Calculated properties

formula & symmetry & case & theory & remark & result & expt. \\
\hline
L12 Fe$_3$Ga & Pm-3m & under biaxial strain of +2% in the (001) plane & HSE & - & volume 12.7 Å³ per atom & unstrained Fe3Ga (Pm-3m): volume = 12.67 Å³/atom (diffraction) \\
Ga1 Ir2 Y2 & Immm & - & HISS & - & volume 20.0 Å³ per atom & - \\
Mo2 Pt1 W1 & P4$_2$/mmc & - & r2SCAN+D3(BJ)-ATM+SOC & doubtful: it includes the strain energy of another functional's geometry & energy of formation -0.06 eV per atom & - \\
Ca1 Cl2 N2 & C2/m & +2.4% equibiaxial strain in (001), other strain components zero & r2SCAN+D3(BJ) & without LO-TO splitting & top optical phonon 2411 cm⁻¹ & - \\
Ba2 Bi1 K2 Sb1 & P-4m2 & under biaxial strain of -0.75% in the (100) plane & GGA-PBEsol & doubtful & mean electronic relative permittivity 6.550; long-wavelength refractive index (mean over directions) 2.559 & - \\
Hf1 O10 Ta2 W1 & P4mm & +3.6% shear deformation between [110] and [001] & HSE & - & lowest optical phonon at the zone centre (negative if imaginary) 49.76 cm⁻¹ & - \\
Ag3 Ca2 Sc1 & P4/mmm & - & HSEsol & - & volume 23.0 Å³ per atom & - \\
In1 Lu1 O6 Zn3 & R3m & - & GGA-PBEsol & - & bulk modulus 135 GPa & - \\
As1 La2 Te1 & R-3m & under biaxial strain of +0.5% in the (11-20) plane & GGA-PBEsol & - & lowest optical phonon at the zone centre (negative if imaginary) 99.47 cm⁻¹ & - \\
ordered Cs$_{0.75}$Rb$_{1.25}$S & Pm & - & HISS+SOC & - & volume 37.6 Å³ per atom & - \\
Au1 Br3 & P-1 & pressure: 1.5 GPa & rVV10 & without LO-TO splitting & top optical phonon 227 cm⁻¹ & - \\
Ba4Se2STe & Pmmm & - & GGA-PBEsol & doubtful & mean electron mass 0.41 electron masses & - \\